Calculated properties

| Crystal | Symmetry | Case | experiment | Method | Result |
|---|---|---|---|---|---|
| tetragonal ordered W0.5Mo0.5O3 | P4/mmm | 5 GPa | - | DFT-PBEsol | lattice constant a 3.774 Å; lattice constant c 7.547 Å; mass per unit volume 5.805 g/cm³; average distance from each atom to its closest neighbor 1.885 Å; minimum first-shell distance around O 1.881 Å; distance from oxygen to the furthest atom in its first coordination sphere 1.892 Å |
| monteponite (cadmium(II) oxide) | - | - | volume = 12.95 Å³/atom (diffraction) | DFT-r2SCAN | volume 13.2 Å3/atom |
| monoclinic GeSiN2O | Cm | uniaxial [010] strain of -1.5% | - | DFT-PBE | distance from germanium to the furthest atom in its first coordination sphere 1.860 Å; mean transverse normal strain 0.345 % |
| tetragonal Au2MnBa | P4/mmm | biaxial ε∥ = -1%, (110) plane | - | DFT-PBEsol | mean density of states in a window of roughly ±0.2 eV centred on EF 0.657 states/eV per atom; ⟨vF⟩ 4.852 10⁵ m/s; spin polarization P close to the Fermi level -42.77 %; highest spin magnetic moment among all atomic sites 3.860 μ_B; strain energy 2.192 meV per atom; average in-plane stress (tensile positive) -1.520 GPa |